[PET-OMat-S (machine-learned potential)] TiMoRu2 (P4/mmm): compression modulus = 236 GPa
[GGA-PBE] Pb4GeSe3Te2 (Cm): compression modulus = 31 GPa
[PET-OMat-S (machine-learned potential)] BaSnPCl (R3m): compression modulus = 11 GPa
[DFT-LDA] Li2Y (Fd-3m): compression modulus = 28 GPa
[DFT-LDA] 4H-Si (P63/mmc): compression modulus = 97 GPa [measured: Si (cubic diamond, Fd-3m): bulk modulus 98 GPa (298 K)]
[GGA-PBE] rock-salt niobium(III) nitride: compression modulus = 309 GPa [measured: bulk modulus 319 GPa (on a polycrystal)]
[r2SCAN meta-GGA] WTa (Cmmm): compression modulus = 262 GPa
[r2SCAN meta-GGA] In3GaN4 (P3m1): compression modulus = 149 GPa
[SevenNet-0 (machine-learned potential)] Ni3SeO6 (R3) (remark: not the ground state): compression modulus = 153 GPa
[MACE-MPA-0+D3(BJ) (machine-learned potential)] zirconium orthogermanate (ZrGeO4) (P4/nbm): compression modulus = 227 GPa [measured: ZrGeO4 (I41/a): bulk modulus 238 GPa (high-pressure angle-dispersive powder X-ray diffraction)]
[SevenNet-l3i5 (machine-learned potential)] Cr4MnFeB4 (P4/m): compression modulus = 301 GPa
[GGA-PBEsol] trisilver arsenide (Ag3As) (Pm-3m) (remark: doubtful): compression modulus = 114 GPa